[DFT-HSE06] orthorhombic S₈O in Pca2₁, No. 29: calculated least direct gap = 3.33 eV
[DFT-HSE06] monoclinic InGa₃N₄ in Cm, No. 8: calculated least direct gap = 2.21 eV, density = 6.39 g/cm³, energy above competing phases = 72 meV/atom; vs observed: In0.25Ga0.75N (alloy, wurtzite, P63mc): band gap 2.71 eV (film, spectroscopic ellipsometry)
[DFT-HSE06] chalcopyrite BeSnP₂: calculated least direct gap = 1.73 eV, calculated band gap with spin-orbit coupling = 1.58 eV
[DFT-HSE06] tetragonal Sr₂MgGe₂O₇ in P4̄2₁m, No. 113: calculated least direct gap = 5.60 eV, density = 4.24 g/cm³, energy above competing phases = -18 meV/atom
[DFT-HSE06] tetragonal AgHg₂GaTe₄ in I4̄2m, No. 121: calculated least direct gap = 0.61 eV, calculated band gap with spin-orbit coupling = 0.33 eV
[r²SCAN+U] monoclinic KMn₅(SeO₃)₆ in C2/c, No. 15: calculated least direct gap = 0.73 eV
[DFT-HSE06] monoclinic NaSbO₂ in C2/c, No. 15: calculated least direct gap = 2.38 eV, calculated band gap with spin-orbit coupling = 2.33 eV
[DFT-HSE06] ZnInGaS4 in I-4: calculated least direct gap = 3.09 eV
[HSEsol] cubic YSc₃O₆ in Ia3̄, No. 206: calculated least direct gap = 5.46 eV, density = 4.32 g/cm³, energy above competing phases = 34 meV/atom
[DFT-HSE06] trigonal KAg₃Mn(CN)₆ in P312, No. 149: calculated least direct gap = 3.24 eV
[DFT-HSE06] cubic Ba₄TiP₄ in P4̄3n, No. 218: calculated least direct gap = 1.69 eV, calculated band gap with spin-orbit coupling = 1.67 eV, density = 4.17 g/cm³, energy above competing phases = -36 meV/atom
[r²SCAN+rVV10] orthorhombic CdAlSbS in Pca2₁, No. 29: calculated least direct gap = 1.57 eV
[DFT-HSE06] CdIn4As4Se in R3m: calculated least direct gap = 0.37 eV
[DFT-HSE06] tetragonal Cs₃Mg₂Cl₇ in I4/mmm, No. 139: calculated least direct gap = 6.26 eV
[DFT-HSE06] Au2InGaO4 in P-3m1: calculated least direct gap = 2.70 eV
[DFT-HSE06] monoclinic Ga₄Al₂O₉ in C2/m, No. 12: calculated least direct gap = 4.88 eV
[DFT-HSE06] Sm₂Pt₂O₇ pyrochlore (remark: 4f levels left out): calculated least direct gap = 3.31 eV, calculated band gap with spin-orbit coupling = 2.75 eV
[HSE06+D3] trigonal ZrSeS in P3m1, No. 156: calculated least direct gap = 1.92 eV, calculated band gap with spin-orbit coupling = 0.95 eV, density = 4.96 g/cm³, energy above competing phases = 1 meV/atom; vs observed: ZrSeS (alloy, P-3m1): band gap 1.32 eV (optical absorption)
[DFT-HSE06] AgMgInSe3 in C2221: calculated least direct gap = 1.72 eV
[DFT-HSE06] triclinic ZnMoO₄: calculated least direct gap = 5.37 eV, calculated band gap with spin-orbit coupling = 5.31 eV, density = 4.26 g/cm³, energy above competing phases = -23 meV/atom; vs observed: optical gap 3.96 eV (roughly, as the cut-off of a 2 mm thickness, at an unstated temperature, by optical transmission, on a single crystal), density 4.34 g/cm³
[DFT-HSE06] rhombohedral SnSb₂Te₄ in R3̄m, No. 166: calculated least direct gap = 0.25 eV
[DFT-r2SCAN] orthorhombic GeF₂ in P2₁2₁2₁, No. 19, ISPIN = 1: calculated least direct gap = 4.82 eV
[HSEsol] orthorhombic Ag₂O₃ in Fdd2, No. 43: calculated least direct gap = 2.16 eV, calculated band gap with spin-orbit coupling = 1.89 eV, density = 7.21 g/cm³, energy above competing phases = 230 meV/atom; vs observed: density 7.084 g/cm³
[HSE06+D3] triclinic Pt₄Te₃Cl₄ in P1̄, No. 2: calculated least direct gap = 1.26 eV, calculated band gap with spin-orbit coupling = 1.00 eV, density = 8.27 g/cm³, energy above competing phases = 72 meV/atom
[DFT-HSE06] orthorhombic Sr₃Zr₂O₇ in Ccce, No. 68: calculated least direct gap = 5.50 eV
[DFT-HSE06] diaspore (AlO(OH)) in Pnma, No. 62: calculated least direct gap = 7.63 eV
[DFT-HSE06] monoclinic BaW₂TeO₉ in P2₁, No. 4: calculated least direct gap = 4.77 eV, calculated band gap with spin-orbit coupling = 4.55 eV
[DFT-HSE06] orthorhombic Ag₄Sb₂O₅ in Pnna, No. 52: calculated least direct gap = 3.10 eV, density = 6.57 g/cm³, energy above competing phases = 201 meV/atom
[r²SCAN+U] GeV3O9 in P4/ncc: calculated least direct gap = 1.41 eV
[DFT-HSE06] rhombohedral HgP in R3̄m, No. 166: calculated least direct gap = 0.96 eV, calculated band gap with spin-orbit coupling = 0.22 eV
[DFT-HSE06] sulvanite Cu₃NbTe₄ in P4̄3m, No. 215: calculated least direct gap = 2.01 eV, calculated band gap with spin-orbit coupling = 1.41 eV
[DFT-HSE06] tetragonal LiBeP in P4/nmm, No. 129: calculated least direct gap = 2.24 eV